DFT results

According to DFT (r2SCAN), NbO (space group Pm-3m) (-1% uniaxial strain along [111]) has a bulk resistivity at room temperature of 18.2 micro-ohm cm. Experiment gives unstrained NbO (Pm-3m) a resistivity of 21 μΩ cm (295 K).

According to DFT (LDA), HfMoWO8 (space group P3m1) has a CBM effective mass of 0.83 m₀.